Calculated properties

PET-OMat-S (machine-learned potential) gives D022 NbNi3 (-0.5% uniaxial strain along [110]) (remark: without LO-TO splitting) a highest phonon wavenumber at q = 0 (without LO–TO splitting) of 239 cm⁻¹. PBEsol predicts that cubic MgAg4Sn in #216 (remark: without LO-TO splitting) has a highest phonon wavenumber at q = 0 (without LO–TO splitting) of 262 cm⁻¹. PBEsol predicts that cubic SrCaAuP in #216 (remark: without LO-TO splitting) has a highest phonon wavenumber at q = 0 (without LO–TO splitting) of 165 cm⁻¹. SOGGA11 gives rhombohedral SrSiF in #166 (remark: doubtful: it relaxed to a cell whose proportions differ from the given one's by over 8%; without LO-TO splitting) a highest phonon wavenumber at q = 0 (without LO–TO splitting) of 376 cm⁻¹. PET-MAD-S 1.6 (machine-learned potential) predicts that hexagonal TaPdGe in #186 (remark: without LO-TO splitting) has a highest phonon wavenumber at q = 0 (without LO–TO splitting) of 229 cm⁻¹. HSE06 gives tetragonal LiO in #136 (-0.8% uniaxial strain along [100]) (remark: without LO-TO splitting) a highest phonon wavenumber at q = 0 (without LO–TO splitting) of 941 cm⁻¹. Measurements on unstrained LiO (P63/mmc) find a highest zone-centre phonon of 790 cm⁻¹ (powder, Raman). GFN1-xTB (tight binding) gives trigonal In5AlP6 in #156 (remark: without LO-TO splitting) a highest phonon wavenumber at q = 0 (without LO–TO splitting) of 376 cm⁻¹. PBEsol predicts that CuIn2 in Fm-3m (remark: without LO-TO splitting) has a highest phonon wavenumber at q = 0 (without LO–TO splitting) of 158 cm⁻¹. WC predicts that B2 RuZr in #221 (remark: without LO-TO splitting) has a highest phonon wavenumber at q = 0 (without LO–TO splitting) of 190 cm⁻¹. PBEsol gives orthorhombic SnC in #44 (on the lattice of GeC) (remark: without LO-TO splitting) a highest phonon wavenumber at q = 0 (without LO–TO splitting) of 1402 cm⁻¹. r2SCAN gives monoclinic RbSiH2 in #5 (-1% biaxial strain in the (100) plane) (remark: without LO-TO splitting) a highest phonon wavenumber at q = 0 (without LO–TO splitting) of 1942 cm⁻¹. PBEsol gives K2CdSnS4 in C2 (+1.6% uniaxial strain along [010], other dimensions held) (remark: without LO-TO splitting) a highest phonon wavenumber at q = 0 (without LO–TO splitting) of 343 cm⁻¹.